Computed values

Formula	Space group	System	Functional	MLIP-BTE fraction of phonon thermal conductivity arising from intermode tunneling at room temperature [%]	4-phonon scattering normalised by total scattering for heat-transporting modes at room temperature (phonon Boltzmann equation, MLFF) [%]	Mean free path above which phonons carry half of the heat at room temperature (Boltzmann transport, machine-learned potential) [nm]	MLIP lattice thermal conductivity in the a direction at room temperature from the phonon BTE [W m⁻¹ K⁻¹]	BTE-calculated LTC along the b axis at room temperature using a machine-learning force field (MLFF) [W m⁻¹ K⁻¹]	κ_L,c(300 K) from MLIP + phonon BTE [W m⁻¹ K⁻¹]	experiment
triclinic Zr13Mg4O30	P-1, #2	temperature: 300	Boltzmann equation in PET-MAD, on a structure that the potential relaxed and DFT didn't	59.51	7.2	3.6	1.75	1.79	1.63	-
half-Heusler NiYSb	-	temperature: 300	Boltzmann equation in PET-MAD, on a structure that the potential relaxed and DFT didn't	1.61	7.8	20.0	6.93	6.93	6.93	thermal conductivity = 2.3 W/(m K) (300 K, lattice part)